formula	symmetry	system	theory	remark	result	lab value
Ti5Mn4Ag	P4/mmm	-	DFT-r2SCAN	the magnetic order is undecided	net spin moment 0.2 Bohr magnetons per atom	-
LiRhSn₄	I4/mcm	-	DFT-r2SCAN	-	K_0 72 GPa	-
Ga₂Te₂S	Imm2	-	r2SCAN+rVV10	-	net spin moment 0.0 Bohr magnetons per atom	-
La3Pd7Ge4	Immm	(123) surface	DFT-r2SCAN	on (123), S next to La, H to La and Pd	E_a(H₂S* dissociation, r2SCAN) 0.04 eV; E_TS(H₂S dissociation, r²SCAN) -0.691 eV	-
(110)-oriented RbCuO surface	I4/mmm	-	r2SCAN+rVV10	-	specific surface energy 0.3 J m-2	-
Ga2SnTe	I-42d	-	r2SCANh	-	theoretical band gap 0.8 eV	-
(110)-oriented Sc₂ZrCo surface	Pnma	no spin	DFT-PBEsol	-	E_vac − E_F 3.7 eV	-
(001)-oriented Ta₅GeSi₂ surface	I4/mcm	-	DFT-r2SCAN	-	specific surface energy 2.8 J m-2	-
cubic ZnTe	-	start: r²SCAN	GW (G₀W₀@r2SCAN)	-	theoretical band gap 2.6 eV	band gap 2.26 eV
(0001)-oriented ZnB₂C₈N₈ surface	P3̄m1	-	r2SCAN+rVV10	-	specific surface energy 0.2 J m-2	-
BiCu₁₆B₁₅Se₃₂	I4̄	-	r2SCANh	-	E_form -0.2 eV per atom	-
SrPd₂In	P6₃/mmc	-	DFT-r2SCAN	-	net spin moment 0.0 Bohr magnetons per atom	-